First-principles data

formula, symmetry, case, method, remark, result, experimental value
VZr2S3Se3, P3m1, -, rVV10, -, lowest optical phonon at the zone centre (negative if imaginary) 24.91 cm⁻¹, -
SrSiAs2, I-42d, -, PET-MAD-S 1.6+D3(BJ) (machine-learned potential), -, volume 25 Å³/atom, -
tetragonal BaO2, I4/mmm, -, PBEsol0, -, calculated smallest direct gap 4.440 eV, -
BaCdF4 (barium cadmium fluoride), Cmcm, on the lattice of BaMgF4, MS-B86bl, -, calculated smallest direct gap 4.390 eV, -
HfNbTa2Ge2 (hafnium niobium tantalum germanide), Cmcm, -, DFT-PBEsol, -, volume 17 Å³/atom, -
intermetallic Ca2NiAuIn4, Amm2, -, DFT (r2SCAN), -, mean distance from Au to its 9 nearest neighbours 2.935 Å, -
Ga6P5As, Pmm2, -, DFT (r2SCAN), -, volume 21 Å³/atom, -
intermetallic BaLa2Ga3, P4/mmm, -, MACE-MPA-0 (machine-learned potential), -, bulk modulus 37 GPa, -
SnPbTi2O6 (tin lead titanium oxide), P4mm, -, DFT-PBEsol, -, hole mass (harmonic mean over directions) 0.510 m_e; shear modulus (Hill average) 31.43 GPa; Young's modulus (Hill average) 82.66 GPa; elastic constant C11 205.5 GPa; elastic constant C12 93.21 GPa, -
SiI4, I-42m, -, HSE06+D3, -, volume 48 Å³/atom, SiI4 (Pa-3): volume = 42.98 Å³/atom (diffraction)
intermetallic ScCu5, P6/mmm, -, DFT-PBEsol, -, resistivity at 300 K 13 μΩ cm, -
magnesite (MgCO3), -, at 15 GPa, DFT (LDA), -, volume 8 Å³/atom, "MgCO3 (R-3c) at ambient pressure: volume = 9.31 Å³/atom (297 K, diffraction)"
MoP (molybdenum phosphide), Fm-3m, -, hybrid DFT (HSE06), -, calculated band gap 0.0 eV, "MoP (P-6m2): band gap = 0 eV (a metal, no gap)"
zinc-blende SiGe, F-43m, +2.4% biaxial strain in the (110) plane, DFT-PBEsol, without LO-TO splitting, highest zone-center phonon 396 cm-1, "Si0.5Ge0.5 (diamond-type random alloy, Fd-3m): highest zone-centre phonon = 490 cm⁻¹ (film, 300 K, Raman scattering)"
CdB2O4, Cccm, -1.6% uniaxial strain along [100], DFT-PBEsol, -, volume 9 Å³/atom, -
Cd2OTe, I-42d, -, hybrid DFT (HSE06), -, volume 24 Å³/atom, -
ZnSiO3, R-3c, -, DFT-PBEsol, without LO-TO splitting, highest zone-center phonon 1021 cm-1, -
Nb3TiC2Sn2, P3m1, -, SCAN, -, density of states within about 0.2 eV of the Fermi level 0.454 states/eV per atom, -
K5AuO2Te, P4/mmm, -, DFT-PBEsol, -, volume 29 Å³/atom, -
ordered Ga0.625Al0.375Te0.125Se0.875, P3m1, -, HSE06+D3(BJ), -, lowest optical phonon at the zone centre (negative if imaginary) 15.16 cm⁻¹, -
chalcostibite CuSbS2, -, +1.2% uniaxial strain along [100], MS-PBEl, -, calculated smallest direct gap 0.932 eV, "unstrained CuSbS2 (orthorhombic chalcostibite, Pnma): smallest direct gap = 1.41 eV (powder, UV-VIS-NIR diffuse reflectance)"
GaIn6P2As5, R3m, -, PET-OMat-S (machine-learned potential), -, lowest optical phonon at the zone centre (negative if imaginary) 26.68 cm⁻¹, -
Au, Fm-3m, +2% uniaxial strain along [110], EAM (force field), -, volume 18 Å³/atom, unstrained Au (Fm-3m): volume = 16.96 Å³/atom (diffraction)
K2CdSnCl6 (potassium cadmium tin chloride), R-3, -, HISS+SOC, -, electron effective mass 0.46 m_e, -